r2SCAN+U predicts that cubic tungsten oxide WO3 (P213) has a formation energy of -2.17 eV per atom. In the lab, WO3 (P21/c) shows a formation enthalpy of -201.45 kcal/mol, or -2.1839 eV/atom (298 K, yellow form). HSE06+D3 gives rhombohedral CdGaPS (R3m) a formation energy of -0.59 eV per atom. r2SCAN+rVV10 gives monoclinic Os2As2TeSe (P21) a formation energy of -0.22 eV per atom. r²SCAN gives orthorhombic titanium oxide TiO2 (Pbca) a formation energy of -3.28 eV per atom. In experiments on TiO2 (P42/mnm), the formation enthalpy is -943.9 kJ/mol, or -3.261 eV/atom (298 K, CODATA review of thermochemical data). r2SCAN+rVV10 predicts that orthorhombic CdGe11Se12 (Pmc21) has a formation energy of -0.25 eV per atom. HSE predicts that Zn3Zr2TiN6 (P31m) has a formation energy of -0.98 eV per atom. optB86b-vdW predicts that rhombohedral Ge2Sb (R-3m) (spin-unpolarized) has a formation energy of 0.08 eV per atom. r²SCAN gives cubic NaSbO3 (Fd-3m) a formation energy of -1.75 eV per atom. r2SCAN+rVV10 predicts that monoclinic zirconium sulfide ZrS2 (C2/m) has a formation energy of -1.77 eV per atom. Measurements on ZrS2 (P-3m1) find a formation enthalpy of -135.3 kcal/mol (298 K). r2SCAN+rVV10 predicts that cubic radium telluride RaTe (Pm-3m) has a formation energy of -1.89 eV per atom. r²SCAN predicts that monoclinic cesium scandium telluride CsSc10Te12 (P21/m) has a formation energy of -1.40 eV per atom. r2SCAN+rVV10 predicts that tetragonal cesium palladium antimonide CsPd2Sb2 (I4/mmm) has a formation energy of -0.47 eV per atom. r2SCAN+rVV10 gives orthorhombic LiCdTeCl (I212121) a formation energy of -1.12 eV per atom. r2SCAN+rVV10 predicts that monoclinic Sb4TeSe5 (P2/m) has a formation energy of -0.23 eV per atom. r²SCAN gives triclinic magnesium indium gallium telluride Mg4InGa7Te16 (P1) a formation energy of -0.59 eV per atom. r2SCAN+rVV10 predicts that Tm2ZrS5 (Pnma) has a formation energy of -2.19 eV per atom.